formula  symmetry  experiment  method  calculated band-gap energy [eV]
Hg₃Te₂Cl₂  I2₁3  band gap = 2.63 eV (295 K, absorption edge)  GW (G₀W₀@HSE06)  3.37
Zn3MoN4  Pmn21  -  r2SCANh  3.21
Ca2Cu2Sn  Cmmm  -  HSE  0.00
CaV₂O₆  C2/m  -  DD-RSH-CAM  6.40
LiCN  Pnma  -  HSE  7.31
KBaMn4P4  Cmmm  -  r²SCAN  0.00
Na₂La(CO₃)(PO₄)  P2₁/m  -  HSE  6.03
VO₂(B)  -  band gap = 0.6 eV (give or take 0.1, in a phase that strain holds, at an unstated temperature, by infrared spectroscopy and ellipsometry, on a twinned crystal)  r2SCANh  0.37
Sr₂CuGaO₃S  P4/nmm  band gap = 2.43 eV (powder, diffuse reflectance)  HSE  2.06
BaAl₄S₇  Pmn2₁  -  HSE  4.05
ordered Cd₀.₂₅Zn₀.₇₅Se  P4̄3m  Cd0.25Zn0.75Se (alloy, F-43m): band gap = 2.46 eV (film, 15 K, photoluminescence)  G0W0 with spin-orbit coupling  2.30
SrZrTeO₆  P312  -  DD-r2SCANH with spin-orbit coupling  6.11
ScNbO₄  I4₁/a  ScNbO4 (P2/c): optical gap = 4.8 eV (from a fit with excitons, not a Tauc plot, at room temperature, by diffuse reflectance, on a powder)  HSE  4.95
Sr₃Mg₂Al₉  Immm  -  HSEsol  0.00
Mg2RuO4  P4122  -  HSE  2.21
LiWO3  R3c  -  HSE  0.00